Simulation summary

Al4Cu3Ru (space group P4/mmm, tetragonal) | MACE-MPA-0 (machine-learned potential) | volume: 13.3 Å³/atom
Na2CsAs (space group Fm-3m, cubic) | PET-OMat-S (machine-learned potential) | volume: 29.7 Å³/atom
r-boron nitride (space group R3m, rhombohedral) | r2SCAN+rVV10 | volume: 8.8 Å³/atom; vs measured: BN (F-43m): volume = 5.91 Å³/atom (diffraction)
ZrP2O6H2 (space group P-3m1, trigonal), (0001)-plane biaxial strain: +1.6% | PET-OMat-S+D3(BJ) (machine-learned potential) | volume: 12.5 Å³/atom; vs measured: unstrained ZrP2O6H2 (P-3m1): volume = 12.89 Å³/atom (diffraction)
BiAg6Au2 (space group Immm, orthorhombic) | DFT (r2SCAN) | volume: 18.8 Å³/atom
CdIn2CaCl6 (space group R3, rhombohedral) | hybrid DFT (HSE06) | volume: 29.4 Å³/atom
AlCoNi6 (space group P4/mmm, tetragonal) | EAM (force field) | volume: 11.5 Å³/atom
RuSi2 (space group P4/mmm) | DFT (PBEsol) | volume: 14.2 Å³/atom
Ti4Mo3 (space group C2/m), -1.5% biaxial strain in the (100) plane | DFT (r2SCAN) | volume: 15.9 Å³/atom
Li5NI2 (space group Immm, orthorhombic) | DFT (PBEsol) | volume: 19.7 Å³/atom
MnTiO4 (space group P21/c, monoclinic), (001)-plane biaxial strain: -1% | DFT (r2SCAN) | volume: 9.7 Å³/atom
carbon diselenide (CSe2) (space group Pbcn, orthorhombic) | r2SCAN+rVV10 | volume: 29.0 Å³/atom
ZrO2 (space group Pca21), +1.5% biaxial strain in the (010) plane | hybrid DFT (HSE06) | volume: 11.5 Å³/atom; vs measured: unstrained ZrO2 (Pca21): volume = 11.28 Å³/atom (diffraction)
InCuIrTa (space group F-43m, cubic) | DFT (PBEsol) | volume: 15.7 Å³/atom
ordered Ga0.75Al0.25P0.5As0.5 (space group Fmm2, orthorhombic), (100)-plane biaxial strain: +0.5% | GFN1-xTB (tight binding) | volume: 22.9 Å³/atom
SnPb7S6Se2 (space group P2/m, monoclinic), (100)-plane biaxial strain: +1.5% | hybrid DFT (HSE06) | volume: 27.5 Å³/atom
niobium gallium carbide (Nb2GaC) (space group R-3m, rhombohedral) | hybrid DFT (HSE06) | volume: 14.5 Å³/atom
Hf3Zr2TiAg6 (space group Cmm2) | DFT (PBEsol) | volume: 18.6 Å³/atom
scheelite-type LuVO4 (space group I41/a) | DFT (PBEsol) | volume: 11.2 Å³/atom; vs measured: LuVO4 (I41/amd): volume = 12.80 Å³/atom (298 K, diffraction)
V2PtGe4 (space group R-3m, rhombohedral) | DFT (r2SCAN) | volume: 17.1 Å³/atom
NiIrSi4 (space group R-3m, rhombohedral), +0.8% uniaxial deformation along [0001] | DFT (r2SCAN) | volume: 14.2 Å³/atom
ordered RbNaLiSb0.5P0.5 (space group Pm, monoclinic) | PET-MAD-S 1.6+D3(BJ) (machine-learned potential) | volume: 30.5 Å³/atom
Bi2CuInO2S2 (space group P-4m2, tetragonal) | r2SCAN+D3(BJ) | volume: 18.3 Å³/atom
W3CrB4 (space group Imm2), +0.75% uniaxial strain along [100] | DFT (PBEsol) | volume: 9.8 Å³/atom